Simulation summary

| Compound | Symmetry | System | Functional | Remark | Energy of formation [eV per atom] | measured |
|---|---|---|---|---|---|---|
| InSeO3F | P-1 | - | DFT-PBEsol | - | -1.43 | - |
| TiGeO4 | #82 | - | SevenNet-l3i5 (machine-learned potential) | - | -2.32 | - |
| CoPTe | P213 | - | DFT-r2SCAN | - | -0.25 | - |
| Hf4Mn2Fe3Co3 | P-1 | - | DFT-PBEsol | - | -0.35 | - |
| TlCdCrF6 | #149 | - | rSCAN | doubtful: it includes the strain energy of another functional's geometry | -2.62 | - |
| Cr3Cu | #65 | - | AM05 | - | 0.16 | - |
| ZrCo2Sb2 | #164 | - | DFT (LDA) | doubtful: it includes the strain energy of another functional's geometry | -0.32 | - |
| Pb2Bi2S5 | #156 | P3m1 order with 21% unlike pairs | DFT-HSE06 | doubtful: it includes the strain energy of another functional's geometry | -0.32 | - |
| GeSn6C | #38 | - | DFT-r2SCAN | - | 0.43 | - |
| CsK2I3 | #164 | - | DFT-PBEsol | - | -1.66 | - |
| Ti2TaMoC3 | #2 | P-1 order with 80% unlike pairs | WC | doubtful: it includes the strain energy of another functional's geometry | -0.73 | - |
| LaRuMnSi2 | F222 | - | DFT-PBEsol | - | -0.70 | - |
| 2H-MoSSe | P63mc | - | rev-vdW-DF2 | - | -0.62 | - |
| BaBi2 | Cmcm | - | BLYP | - | -0.63 | - |
| NaCdSi | #129 | - | DFT-r2SCAN | - | 0.09 | - |
| SrAgTeBr | #129 | - | PET-OMat-S (machine-learned potential) | - | -1.25 | - |
| TiPt2Se5Te | #8 | - | r2SCAN+rVV10 | - | -0.64 | - |
| MoCo3B2 | #191 | - | PET-OMat-S (machine-learned potential) | - | -0.19 | - |
| LaFeO3 | #167 | - | SOGGA | - | -2.46 | LaFeO3 (Pnma): formation enthalpy = -1351 kJ/mol, or -2.801 eV/atom (compiled experimental thermochemistry) |
| Y3In4Al2 | #12 | - | r2SCAN+SOC | doubtful: it includes the strain energy of another functional's geometry | -0.55 | - |
| Mo2FeTe4 | #2 | - | PET-OMat-S (machine-learned potential) | - | -0.24 | - |
| Pt6GeSi2 | #65 | - | SCAN | doubtful: it includes the strain energy of another functional's geometry | -0.77 | - |
| Ti2Nb2AgCu5 | P4mm | - | r2SCAN+rVV10 | doubtful: it includes the strain energy of another functional's geometry | 0.05 | - |
| ZrCr2Pd9 | P4/mmm | - | PET-OMat-S (machine-learned potential) | - | -0.34 | - |